Calculated properties

According to DFT (PBEsol), GeSi<sub>2</sub>O<sub>6</sub> (space group C222, No. 21) has an atomic volume of 14.7 A^3/atom.

At the PET-OMat-S (machine-learned potential) level, SnSi<sub>2</sub>GeO<sub>8</sub> (space group C2, No. 5) (uniaxial strain ε = +3.6% along [010]) shows an atomic volume of 16.6 A^3/atom.

At the DFT (r2SCAN) level, lithium tantalum niobium oxide (Li<sub>2</sub>TaNbO<sub>6</sub>) (space group C2, No. 5) shows an atomic volume of 12.0 A^3/atom.

At the AM05 level, bcc Co shows an atomic volume of 10.5 A^3/atom. As measured, Co (Fm-3m) has a volume of 11.17 Å³/atom (diffraction).

At the DFT (PBEsol) level, the Ir-Cu-Al compound IrCuAl<sub>2</sub> (space group P4/mmm, No. 123) shows an atomic volume of 13.1 A^3/atom.

According to GFN1-xTB (tight binding), Pd (space group Fm-3m) (at 6 GPa) has an atomic volume of 15.2 A^3/atom. Experiment gives Pd (Fm-3m) at ambient pressure a volume of 14.71 Å³/atom (diffraction).

According to DFT (PBE), InTe (space group Fm-3m) (-0.5% biaxial strain in the (001) plane) has an atomic volume of 30.9 A^3/atom. As measured, unstrained InTe (Fm-3m) has a volume of 29.22 Å³/atom (diffraction).

According to rigid-ion Morse (force field), Ba2ZrTiO6 (space group P4/mmm) (+1.2% uniaxial strain along [110]) has an atomic volume of 13.9 A^3/atom.

At the GFN1-xTB (tight binding) level, nevskite (BiSe) (space group P-3m1, No. 164) (+1.6% equibiaxial strain in (0001)) shows an atomic volume of 26.9 A^3/atom. Experimentally, unstrained BiSe (Fm-3m) has a volume of 26.87 Å³/atom (diffraction).

At the SevenNet-0 (machine-learned potential) level, orthorhombic PtGe (+1% equibiaxial strain in (001)) shows an atomic volume of 17.0 A^3/atom. When unstrained PtGe (Pnma) is measured, the volume is 16.14 Å³/atom (diffraction).

According to MACE-MPA-0 (machine-learned potential), Mn3SnN (space group R-3m) (remark: doubtful) has an atomic volume of 12.5 A^3/atom.

According to DFT (PBE), Na<sub>2</sub>BaMgPNO<sub>8</sub> (space group P3, No. 143) has an atomic volume of 12.2 A^3/atom.

According to PBE+U, cesium chromium oxide (Cs<sub>6</sub>Cr<sub>2</sub>O<sub>7</sub>) (space group P2<sub>1</sub>/c, No. 14) has an atomic volume of 24.5 A^3/atom.

At the MACE-MPA-0 (machine-learned potential) level, Na3P (space group Fm-3m) shows an atomic volume of 21.5 A^3/atom. As measured, Na3P (P63/mmc) has a volume of 23.32 Å³/atom (165 K, diffraction).

According to rev-vdW-DF2, Ge2PbC3 (space group P3m1) has an atomic volume of 14.4 A^3/atom.

At the rVV10 level, GeO (space group Cmce) shows an atomic volume of 15.6 A^3/atom.

At the DFT (PBE) level, In2NAs (space group P3m1) shows an atomic volume of 22.2 A^3/atom.

At the rev-vdW-DF2 level, W3MoS4Se4 (space group Pmm2) shows an atomic volume of 19.2 A^3/atom.

At the MACE-MPA-0 (machine-learned potential) level, Al6NP3Sb2 (space group P3m1) shows an atomic volume of 21.6 A^3/atom.

According to DFT (PBE), gallium indium nitride (GaInN<sub>2</sub>) (space group P4/mmm, No. 123) has an atomic volume of 11.6 A^3/atom.

According to DFT (PBE), rhombohedral Al2LuO6Y (space group R32) ((0001) biaxial strain, ε = -1%) has an atomic volume of 10.1 A^3/atom.

According to PBE+D4, AlBN<sub>2</sub> (space group P-6m2, No. 187) has an atomic volume of 11.9 A^3/atom.

According to EAM (force field), CrB-type CuZr (remark: doubtful: it relaxed to a cell whose proportions differ from the given one's by over 8%) has an atomic volume of 18.2 A^3/atom.

According to PBE+D3(BJ), cadmium sulfide (CdS) (space group P6<sub>3</sub>/mmc, No. 194) has an atomic volume of 20.3 A^3/atom. When CdS (F-43m) is measured, the volume is 24.81 Å³/atom (diffraction).

According to DFT (PBE), Ti2NiAl5 (space group P2) has an atomic volume of 15.5 A^3/atom.

At the SevenNet-0 (machine-learned potential) level, Si3Ge2Sn (space group P3m1) (-2.4% biaxial strain in the (10-10) plane) shows an atomic volume of 22.9 A^3/atom.

At the PBE+D4 level, indium gallium aluminum oxide (In<sub>2</sub>GaAlO<sub>6</sub>) (space group P-6m2, No. 187) shows an atomic volume of 11.4 A^3/atom.

At the DFT (PBE) level, yttrium silver oxide (YAgO<sub>3</sub>) (space group P6<sub>3</sub>cm, No. 185) shows an atomic volume of 14.0 A^3/atom.

According to PET-MAD-S 1.6+D3(BJ) (machine-learned potential), cubic SrSnO<sub>3</sub> has an atomic volume of 13.3 A^3/atom. Experiment gives SrSnO3 (Pnma) a volume of 13.07 Å³/atom (diffraction).

At the DFT (PBEsol) level, wurtzite CdTe shows an atomic volume of 34.4 A^3/atom. Experiment gives CdTe (F-43m) a volume of 34.01 Å³/atom (diffraction).

According to DFT (PBE), wurtzite ZnS has an atomic volume of 20.2 A^3/atom. Measurements on ZnS (P63mc) find a volume of 19.81 Å³/atom (diffraction).

According to EAM (force field), Fe5Co4Pd (space group P4/mmm) (-2% biaxial strain in the (001) plane) has an atomic volume of 11.7 A^3/atom.